{"compound": "Al14 Ni1 Pt1", "space_group": "#65", "method": "GGA-PBE", "density of states within about 0.4 eV of the Fermi level [states/eV per atom]": 0.355}
{"compound": "ordered Zr₀.₅Ti₀.₅Te₂", "space_group": "#10", "system": "nanosheet, 3 monolayers", "method": "PBE+D3(BJ)", "mean distance to the nearest neighbour [Å]": 2.795, "height between the outermost atoms [Å]": 16.66, "mean spacing of the layers [Å]": 6.504}
{"compound": "Li2MgAg4Zn", "space_group": "R-3m", "system": "(10-10) surface, 6.6 Å film", "method": "r²SCAN", "remark": "doubtful", "density of states within about 0.2 eV of the Fermi level [states/eV per atom]": 0.334}
{"compound": "ordered Zr₀.₅Ti₀.₅Sn", "space_group": "#31", "system": "(100) facet, film thickness 6.3 Å", "method": "r²SCAN", "remark": "doubtful: it includes the strain energy of another functional's geometry", "surface energy [J/m2]": 1.16}
{"compound": "tetragonal double perovskite Sr₂GaSbO₆", "system": "(100) facet, film thickness 8.3 Å", "method": "r²SCAN+D3(BJ)", "calculated band gap [eV]": 1.72, "observed": "bulk Sr2GaSbO6 (I4/m): band gap = 3.52 eV (powder, 295 K, diffuse reflectance)"}
{"compound": "Heusler VMn2Al", "space_group": "Fm-3m", "system": "(110) surface, 6.1 Å film", "method": "GGA-PBE", "remark": "doubtful: it includes the strain energy of another functional's geometry", "surface energy [J/m2]": 2.43}
{"compound": "Bi1 Sb3 Se1 Te5", "space_group": "#8", "system": "(010) facet, film thickness 4.3 Å", "method": "PBE+D4", "electron affinity [eV]": 3.53}
{"compound": "Cd3 Hg2 S3 Se2", "space_group": "#160", "method": "r²SCAN", "formation energy [eV/atom]": -0.57}
{"compound": "Ag1 Cu1", "space_group": "#156", "system": "(112̄0) facet, film thickness 4.1 Å", "method": "GGA-PBEsol", "calculated band gap [eV]": 0.00}
{"compound": "Co1 Nb1 Sn1", "space_group": "#119", "system": "iron dopant on a cobalt site, biaxial ε∥ = -1.5% on (001), doping level 1/8", "method": "GGA-PBEsol", "calculated gap between filled and empty levels [eV]": 0.000}
{"compound": "Al2 Li1 Na1 S4", "space_group": "#156", "system": "(112̄0) facet, film thickness 9.6 Å", "method": "PET-MAD-S 1.6 (machine-learned potential)", "surface energy [J/m2]": 0.11}
{"compound": "Al1 B2 In2 Sb5", "space_group": "#20", "method": "PET-OMat-S (machine-learned potential)", "shear modulus (Hill average) [GPa]": 27.43, "Young's modulus (Hill average) [GPa]": 70.54, "highest zone-centre vibration of the computed cell [cm⁻¹]": 490.6, "Poisson's ratio (Hill average)": 0.286, "Vickers hardness (empirical estimate) [GPa]": 4.142, "longitudinal speed of sound in a polycrystal [km/s]": 4.109}
{"compound": "Ge2 Hf1 Pt1", "space_group": "#31", "system": "(100) facet, film thickness 7.7 Å", "method": "GGA-PBE", "mean distance to the nearest neighbour [Å]": 2.614, "distance between the film's outermost nuclei [Å]": 6.224, "shortest distance between two atoms [Å]": 2.460}
{"compound": "Au", "space_group": "#229", "method": "PBE+rVV10L", "remark": "doubtful", "density of states within about 0.2 eV of the Fermi level [states/eV per atom]": 0.280}
{"compound": "Co1 Fe3", "space_group": "#65", "system": "(010) facet, film thickness 8.1 Å", "method": "MACE-MPA-0 (machine-learned potential)", "surface energy [J/m2]": 2.44}
{"compound": "Mo1 Pt1 S3 Se1", "space_group": "#6", "method": "rVV10", "density of states within about 0.2 eV of the Fermi level [states/eV per atom]": 0.287, "largest spin moment on one atom [μB]": 0.102}